DFT results

compound; symmetry; experiment; method; V/N [Å³/atom]
orthorhombic GeTe; #62; GeTe (Fm-3m): volume 27.16 Å³/atom (diffraction); r2SCAN+rVV10; 28.4